## MgBiSbF12 (space group P1, no. 1), biaxially strained by +1.5% in the (001) plane
HSE06+D3(BJ) results
mean atomic volume: 14 Å^3/atom

## SrZn2Cl6 (space group C2/m, no. 12)
r²SCAN results
mean atomic volume: 28 Å^3/atom

## ordered Mg0.25Cd0.75O (space group P-43m, no. 215), uniaxial [110] strain of +0.75%
HSE12 results
mean atomic volume: 15 Å^3/atom

## Hf4GeC2P (space group P-6m2, no. 187)
r2SCAN-L results
mean atomic volume: 16 Å^3/atom

## gadolinium disilicate (space group C2/m, no. 12), at 10 gigapascals
r²SCAN results
mean atomic volume: 13 Å^3/atom
expt.: Gd2Si2O7 (P-1) at ambient pressure: volume = 12.29 Å³/atom (diffraction)

## YCuIn5 (space group P4/mmm, no. 123)
r²SCAN results
mean atomic volume: 23 Å^3/atom

## HfTaSi (space group P4/nmm, no. 129)
AM05 results
mean atomic volume: 17 Å^3/atom

## La3FeBi (space group R3m, no. 160), biaxially strained by -1% in the (0001) plane
r²SCAN results
mean atomic volume: 29 Å^3/atom

## Pt2Ag2Zn (space group I4/mmm)
PBEsol results
mean atomic volume: 15 Å^3/atom

## KAuCdS2 (space group P2/c)
r²SCAN results
mean atomic volume: 26 Å^3/atom

## Ga7Sb5As2 (space group R3m, no. 160)
r2SCAN+D3(BJ)-ATM+SOC results
mean atomic volume: 27 Å^3/atom

## Na2HgTe2 (space group I4/mmm, no. 139)
HSE06 results
mean atomic volume: 37 Å^3/atom